First-principles data

We ran r2SCAN+rVV10 on Sc2Te (space group P-3m1) (on the lattice of Sc2Se) and found that its density of states within about 0.2 eV of the Fermi energy is 0.937 states/eV per atom.
We ran PBEsol+SOC on 1T-NiLi2O2 (spins up-up-down) and found that its maximum site-projected spin moment is 1.502 μ_B, its maximum absolute local orbital moment is 0.137 μ_B and its energy relative to the FM-initialized state is 30.95 meV per Ni atom.
We ran PBEsol on tetragonal Lu2AsO2 (space group I4/mmm) and found that its V/N is 16.6 Å^3/atom.
We ran LDA on trigonal Au3RhKC6N6 (space group P312) and found that its density of states within about 0.4 eV of the Fermi energy is 0.246 states/eV per atom, its electron spin polarization in an energy window around EF is 40.60 % and its maximum site-projected spin moment is 0.532 μ_B.
We ran r²SCAN on monoclinic Hf2ZrBaO7 (space group C2) (on the lattice of BaZrTi2O7) and found that its calculated Eg (direct) is 4.693 eV.
We ran SevenNet-0 (machine-learned potential) on hexagonal Ni3Ta (space group P63/mmc) and found that its VRH shear modulus G is 37.11 GPa, its E_Hill is 105.7 GPa, its elastic stiffness coefficient c11 is 300.0 GPa, its elastic stiffness coefficient c12 is 219.8 GPa, its elastic stiffness coefficient c13 is 185.9 GPa and its elastic stiffness coefficient c33 is 289.9 GPa.
We ran HSE06 on rhombohedral Cu4BaP2 (space group R-3m) and found that its density of states within about 0.2 eV of the Fermi energy is 0.134 states/eV per atom.
When C6H10O6 (space group C2) (at 6 GPa) is calculated with G0W0+BSE, the binding energy of the lowest zero-momentum exciton is 2.000 eV and the index of refraction n at a wavelength of 589 nm accounting for electron-hole attraction is 1.615.
We ran MACE-MPA-0 (machine-learned potential) on orthorhombic TaBiBa2O6 (space group Pmm2) and found that its formation energy is -2.61 eV/atom.
When trigonal Pt2ZrS2Se4 (space group P3m1) is calculated with r2SCAN+rVV10, the density of states within about 0.2 eV of the Fermi energy is 0.113 states/eV per atom.
As measured, C17H22B10 (P-1) has a volume of 9.63 Å³/atom (293 K, diffraction). We ran r2SCAN+D3(BJ)-ATM on triclinic C17H22B10 (space group P-1) and found that its V/N is 9.2 Å^3/atom.
We ran OFR2 on FeIr3 (space group P63/mmc) (on the lattice of MoIr3) (remark: doubtful) and found that its density of states within about 0.2 eV of the Fermi energy is 1.094 states/eV per atom.
We ran PET-OMat-S (machine-learned potential) on monoclinic SnAlBa2P (space group P21/m) and found that its V/N is 35.8 Å^3/atom.
When CrPd2Ag (space group P4/mmm) is calculated with PET-OMat-S (machine-learned potential), the incompressibility is 125 GPa.
When tetragonal InAu4Mn3 (space group I4/mmm) is calculated with MACE-MPA-0 (machine-learned potential) (remark: not the ground state), the formation energy is -0.08 eV/atom.
When orthorhombic FeNb2Ta3 (space group Cmmm) (spins alternating (001) planes) is calculated with PBEsol, the density of states within about 0.4 eV of the Fermi energy is 0.944 states/eV per atom, the electron spin polarization in an energy window around EF is 3.01 %, the maximum site-projected spin moment is 0.382 μ_B and the ΔE relative to the FM-initialized calculation is -1.14 meV per Fe atom.
As measured, unstrained FeNi3 (Cu3Au type, Pm-3m) has a saturation moment per atom of 1.2 μB (ordered, approximate). We ran HSE06 on FeNi3 (space group I4/mmm) (on the lattice of FePd3) and found that its net magnetization is 1.46 μ_B/atom.
We ran LDA on In2ZrCl6 (space group P-31m) (at 4.5 GPa) and found that its calculated Eg (direct) is 1.164 eV.
We ran PET-OMat-S (machine-learned potential) on Ca7Bi3O2 (space group I4/mmm) (+0.8% biaxial strain in the (001) plane) and found that its V/N is 25.9 Å^3/atom.
We ran r²SCAN on trigonal Fe2SrBa3Se9 (space group P3m1) (remark: not the ground state) and found that its V/N is 29.6 Å^3/atom.
When LaSeO (space group Cmce) (on the lattice of LaSO) is calculated with GW (G0W0@HSE06), the photon energy at which the absorption coefficient reaches 10 μm⁻¹ is 3.415 eV, the reflectance at 589 nm is 20.03 %, the n at 589 nm is 2.620, the k (589 nm) is 0.000, the n at 193 nm is 2.417 and the k (193 nm) is 1.026.
We ran PET-OMat-S (machine-learned potential) on tetragonal Cd2Mg2Sr (space group I4/mmm) and found that its V/N is 28.0 Å^3/atom.
When AuPdCo6In4 (space group P3m1) is calculated with MACE-MPA-0 (machine-learned potential), the V/N is 15.1 Å^3/atom.
When WNb5Al2 (space group P-4m2) is calculated with PBEsol, the density of states within about 0.2 eV of the Fermi energy is 1.306 states/eV per atom.
When Li3Au8 (space group C2/m) is calculated with r²SCAN, the ⟨d⟩ from the Li site to its 12 NNs is 2.855 Å.
When Cd3Hg2ZnSe6 (space group P3m1) is calculated with MACE-MPA-0 (machine-learned potential), the V/N is 29.4 Å^3/atom.
We ran PBEsol+SOC on tetragonal Ni6MnCr (space group P4/mmm) and found that its density of states within about 0.2 eV of the Fermi energy is 1.073 states/eV per atom, its maximum site-projected spin moment is 3.212 μ_B and its maximum absolute local orbital moment is 0.020 μ_B.
We ran rev-vdW-DF2 on trigonal Nb2ReS3Se3 (space group P3m1) and found that its density of states within about 0.2 eV of the Fermi energy is 0.840 states/eV per atom.
We ran r2SCAN+D3(BJ) on triclinic SnHfSe4 (space group P-1) (P-1 order with 50% unlike pairs) and found that its mass per unit volume is 6.448 g/cm^3, its average nearest-neighbor distance is 2.664 Å, its cell parameter a is 8.584 Å, its cell parameter along the b axis is 8.612 Å and its c-axis length is 10.01 Å.
When tetragonal MgB2SiN4 (space group I-42m) is calculated with PBEsol, the lowest zone-center optical phonon frequency (negative if imaginary) is 379.9 cm-1, the average high-frequency dielectric constant is 4.924, the orientationally averaged refractive index in the long-wavelength limit is 2.219 and the extraordinary minus ordinary refractive index is 0.029.
When rhombohedral ordered Mg1.5Zn0.5VO4 (space group R-3m) (-1.2% uniaxial strain along [0001]) is calculated with PBEsol+DMFT, the calculated band gap is 0.51 eV.
When tetragonal Co4Pd3Pt (space group I4/mmm) is calculated with PBEsol (remark: doubtful), the E_MCA (positive: easy axis, negative: easy plane) is 0.157 meV/atom and the E_MCA/V (easy axis positive) is 1.972 MJ/m³.